| Crystal | Space group | System | Theory | Remark | Result | experimental value |
|---|---|---|---|---|---|---|
| Zr3S2Se4 | P-3m1, #164 | - | r²SCAN+D3(BJ) | - | ρ_calc 4.909 g/cm^3; avg. NN distance rNN 2.647 Å; unit-cell parameter a 3.747 Å; c-axis length 18.18 Å; average of the 6 shortest interatomic distances from the Zr site 2.647 Å | - |
| HfZrNbN3 | I4mm | +1.6% biaxial strain in the (001) plane | PET-MAD-S 1.6 (machine-learned potential) | - | V/N 11.9 Å³ per atom | - |
| ordered In0.5Ga0.5Se0.75Te0.25 | P3m1, #156 | - | r²SCAN | doubtful: the gap is so narrow that the bands may be inverted | me* 0.08 m_0 | - |
| InGa5As6 | P3m1, #156 | - | GFN1-xTB (tight binding) | - | incompressibility 59 GPa | - |
| Al4HfZrC5 | R3m, #160 | +3% biaxial strain in the (0001) plane | PBEsol | - | theoretical electronic band gap 0.00 eV | - |
| SnGeO3 | C2/m, #12 | -1.5% biaxial strain in the (001) plane | rev-vdW-DF2 | - | V/N 13.6 Å³ per atom | - |
| HfNb2N3 | P-3m1, #164 | on the lattice of HfZr2N3 | LAK | - | density of states N(E) averaged over approximately EF ± 0.2 eV 0.475 states/eV per atom | - |
| YScAl2N4 | C2/m, #12 | - | LDA | - | harmonic mean of the directional hole effective masses 0.476 m_0 | - |
| CsCl-type AuMg | - | - | PBE | - | V/N 18.2 Å³ per atom | volume 17.48 Å³/atom (diffraction) |
| VNbMo2O10 | P4mm | - | PBEsol | - | magnetic moment 0.02 μB per atom | - |
| Zn2SSe | - | sheet | PBEsol | without LO-TO splitting | highest optical phonon frequency at Γ 275 cm⁻¹ | - |
| fcc Ag | - | - | r²SCAN | - | V/N 17.3 Å³ per atom | volume 16.87 Å³/atom (diffraction) |